DFT results

According to DFT-PBEsol, LaAlTeSe (Pm) has a volume of 26 Å³ per atom. At the DFT (r2SCAN) level, monoclinic NaHO (P2$_1$/m) shows a volume of 10 Å³ per atom. Experiment gives it a volume of 10.98 Å³/atom (diffraction). According to DFT-PBEsol, Mn$_7$Pt (P$\bar{6}$m2) has a volume of 11 Å³ per atom. At the DFT (r2SCAN) level, InAuSc (P$\bar{6}$2m) shows a volume of 20 Å³ per atom. According to DFT (r2SCAN), Zn$_6$Pb$_2$Se$_4$Te$_3$S (Fmm2) has a volume of 28 Å³ per atom. At the PET-OMat-S (machine-learned potential) level, La2CoGa8 (P4/mmm) (-1% uniaxial strain along [100]) shows a volume of 20 Å³ per atom. At the DFT-PBEsol level, niobium dioxide (I4$_1$/amd) (biaxial ε$_∥$ = +3%, (001) plane) shows a volume of 12 Å³ per atom. When unstrained NbO2 (I41/a) is measured, the volume is 11.72 Å³/atom (diffraction). At the rev-vdW-DF2 level, Sn$_2$ZrS$_4$Se$_2$ (C2/m) (biaxial ε$_∥$ = +3%, (001) plane) shows a volume of 25 Å³ per atom. At the DFT (r2SCAN) level, C49 zirconium disilicide (under 15 GPa) shows a volume of 15 Å³ per atom. As measured, ZrSi2 (Cmcm) at ambient pressure has a volume of 16.71 Å³/atom (diffraction). At the DFT-PBEsol level, AuNb$_8$ (I4/mmm) shows a volume of 17 Å³ per atom. At the DFT-PBEsol level, Nb3VAs4Te4 (C2) (at 2 GPa) shows a volume of 20 Å³ per atom. At the rev-vdW-DF2 level, Sc2STe2 (R-3m) (+1.6% biaxial strain in the (0001) plane) shows a volume of 26 Å³ per atom. At the HSE06+D3 level, C$_3$H$_3$BrN$_2$O$_3$ (P2$_1$/m) (biaxial ε$_∥$ = +0.5%, (100) plane) shows a volume of 12 Å³ per atom. According to PET-MAD-S 1.6 (machine-learned potential), Cu$_2$La$_2$O$_5$ (Pbam) (biaxial ε$_∥$ = +0.8%, (100) plane) has a volume of 12 Å³ per atom. In the lab, unstrained Cu2La2O5 (Pbam) shows a volume of 12.44 Å³/atom (10 K, diffraction). At the DFT (r2SCAN) level, PbO2 (Pnma) (+0.75% biaxial strain in the (010) plane) shows a volume of 14 Å³ per atom. In experiments on unstrained PbO2 (P42/mnm), the volume is 13.87 Å³/atom (diffraction). At the GAM level, YbKBr$_3$ (Pm$\bar{3}$m) shows a volume of 37 Å³ per atom. According to HISS, CuPd$_3$Fe (Cmcm) (remark: doubtful: it relaxed to a cell whose proportions differ from the given one's by over 8%) has a volume of 14 Å³ per atom. At the hybrid DFT (HSE06) level, MnPb$_4$Se$_2$Te$_3$ (I4mm) (biaxial ε$_∥$ = +1.2%, (001) plane) (remark: not the ground state) shows a volume of 32 Å³ per atom. At the DFT-PBEsol level, Cu2InGa4 (C2/m) shows a volume of 17 Å³ per atom. According to rev-vdW-DF2, Ge$_3$SSe$_3$Te$_2$ (P3m1) (biaxial ε$_∥$ = -1.2%, (0001) plane) has a volume of 24 Å³ per atom. According to DFT-PBEsol, hafnon (hafnium orthosilicate) (biaxial ε$_∥$ = +1%, (001) plane) has a volume of 11 Å³ per atom. Experimentally, unstrained HfSiO4 (I41/amd) has a volume of 10.73 Å³/atom (diffraction). According to MACE-MPA-0 (machine-learned potential), ScAgS$_2$O$_8$ (C2/m) has a volume of 15 Å³ per atom. According to PET-OMat-S (machine-learned potential), NiUSb$_2$ (P4/nmm) (remark: not the ground state) has a volume of 22 Å³ per atom. At the vdW-DF2 level, AlGa$_6$BN$_4$As$_4$ (P1) (biaxial ε$_∥$ = -1.5%, (001) plane) (remark: doubtful: this method may have relaxed the cell to another structure than the given one) shows a volume of 17 Å³ per atom.